DFT results

According to PBE, NbRuB (space group P-62m) (uniaxial strain ε = -1.5% along [11-20]) has a lattice constant a of 6.284 Å, a lattice constant c of 3.260 Å, a density of 9.226 g/cm³, a mean distance to the nearest neighbour of 2.356 Å, a shortest distance from Ru to its first shell of neighbours of 2.230 Å and a longest distance from Ru to its first shell of neighbours of 2.793 Å.

At the PBE0@PBE level, GaAlB2N4 (space group P-6m2) (at p = 2 GPa) shows a theoretical smallest direct gap of 4.780 eV.

According to PBE+D3, Cu3AsP2Cl2 (space group Fmm2) has a theoretical band gap of 0.0 eV.

At the PBEsol level, B1 lanthanum phosphide (biaxially strained by -2.4% in the (001) plane) shows an energy relative to the unstrained cell of 20.45 meV/atom and a mean in-plane stress, positive in tension of -5.401 GPa.

At the PET-OMat-S (machine-learned potential) level, ZrNb3 (space group Cmmm) shows a volume of 19 Å³/atom.

According to LDA, ScYSi2O7 (space group C2) (remark: doubtful: it includes the strain energy of another functional's geometry) has an energy of formation of -3.6 eV/atom.

At the PBE level, rock-salt lutetium monosulfide (space group Fm-3m) shows a volume of 19 Å³/atom. Experimentally, it has a volume of 19.12 Å³/atom (diffraction).

At the PBE level, Hg2SSe (space group P-4m2) (+0.5% uniaxial strain along [001]) shows a lowest optical phonon at the zone centre (negative if imaginary) of 13.53 cm⁻¹.

At the PET-OMat-S (machine-learned potential) level, rutile TiO2 (space group P42/mnm) (-3% biaxial strain in the (001) plane) shows a lowest optical phonon at the zone centre (negative if imaginary) of -81.24 cm⁻¹.

At the PBEsol level, FeRu (space group P4/mmm) (+1% uniaxial strain along [100]) (remark: doubtful) shows a lattice constant c of 3.530 Å, a density of 11.07 g/cm³, a mean distance to the nearest neighbour of 2.539 Å, a shortest distance from Fe to its first shell of neighbours of 2.539 Å, a longest distance from Fe to its first shell of neighbours of 2.595 Å and a mean transverse strain of -0.249 %.

According to r2SCAN, Hf2TiGeO8 (space group Cm) (biaxially strained by +0.5% in the (001) plane) has a volume of 13 Å³/atom.

According to MACE-MPA-0 (machine-learned potential), copper has a shear modulus (Hill average) of 45.75 GPa, a Young's modulus (Hill average) of 122.9 GPa, an elastic constant C11 of 157.6 GPa, an elastic constant C12 of 117.4 GPa, an elastic constant C44 of 78.57 GPa and a Poisson's ratio (Hill average) of 0.343. Experiment gives it a shear modulus of 48.3 GPa (293 K, isotropic aggregate), a Young's modulus of 129.8 GPa (298 K, OFHC grade), a C11 of 168.4 GPa (single crystal, 300 K), a C12 of 119.9 GPa (single crystal, 298 K), a C44 of 75 GPa (cubic, single crystal, 298 K) and a Poisson's ratio of 0.35 (fcc).

According to PBEsol, TiWO5 (space group I4mm) (remark: doubtful) has a hole mass (harmonic mean over directions) of 1.416 m_e.

According to LDA, AuCu2I3 (space group P3m1) has a hole mass (harmonic mean over directions) of 0.387 m_e.

At the PET-MAD-S 1.6 (machine-learned potential) level, Ti3W4 (space group Fmmm) (uniaxial strain ε = +1.6% along [001]) shows an energy relative to the unstrained cell of 2.534 meV/atom and a uniaxial stress, positive in tension of 3.073 GPa.

According to PBEsol, HT-LCO (remark: doubtful) has a mean electronic relative permittivity of 8.864 and a long-wavelength refractive index (mean over directions) of 2.977.

At the PBEsol level, Cr2O3 (space group R-3c) shows a mean electron mass of 1.87 m_e.

At the PBE level, Au4Ag2Pd3Sb3 (space group P3m1) (keeping the Au4Cu2Pd3Sb3 lattice) shows a density of states within about 0.4 eV of the Fermi level of 0.471 states/eV per atom.

According to PBE, SrPbGe2O6 (space group P4/mmm) (+2.25% [001] uniaxial strain, lateral dimensions fixed) has a theoretical band gap of 0.0 eV.

At the PBEsol level, MgCo6P4 (space group P-6m2) (keeping the MgRh6P4 lattice) shows a density of states within about 0.4 eV of the Fermi level of 0.795 states/eV per atom, a spin polarisation near the Fermi level of -6.61 % and a largest spin moment on one atom of 0.266 μB.

According to PBEsol, γ-titanium aluminide has a bulk modulus of 120 GPa. Experiment gives TiAl (γ, P4/mmm) a bulk modulus of 111 GPa.

At the PBE level, NbMnB (space group P-62m) shows an energy of formation of -0.6 eV/atom.

At the PBEsol level, Sr2CrVO6 (space group P4/mmm) (remark: not the ground state) shows a density of states within about 0.2 eV of the Fermi level of 0.434 states/eV per atom, a spin polarisation near the Fermi level of 39.43 % and a largest spin moment on one atom of 1.554 μB.

According to optB88-vdW, W3Mo2Si10 (space group Fmmm) (+2.4% shear strain between [100] and [001]) has a density of states within about 0.4 eV of the Fermi level of 0.119 states/eV per atom.

At the PBE level, InAlPSb (space group Pmm2) (sheared by +1.5% between the [010] and [100] axes) shows a theoretical smallest direct gap of 0.214 eV.

At the PBE level, CdZn4S4Se (space group R3m) (+1.5% biaxial strain in (0001), no Poisson relaxation) shows a theoretical band gap of 1.4 eV.

At the r2SCAN level, Li4TiCO6 (space group C2) (biaxially strained by -2% in the (001) plane) shows a longest distance from O to its first shell of neighbours of 1.929 Å and a strain normal to the (001) plane of 3.020 %.

According to WC, MgBe2N2 (space group P-3m1) has a volume of 8 Å³/atom. Measurements on it find a volume of 7.70 Å³/atom (diffraction).

According to HSE06@PBE, InGaSe2 (space group P3m1) (+3% [11-20] uniaxial strain, lateral dimensions fixed) has a theoretical smallest direct gap of 0.701 eV.

According to PBE, ZrW2TiSi4 (space group Pmm2) (at p = 8 GPa) has a volume of 15 Å³/atom.

At the PBEsol level, HfZr2CrN4 (space group C2/m) shows a theoretical band gap of 0.0 eV.

At the PET-OMat-S (machine-learned potential) level, TaMnAl10 (space group P312) shows a lowest optical phonon at the zone centre (negative if imaginary) of 123.2 cm⁻¹.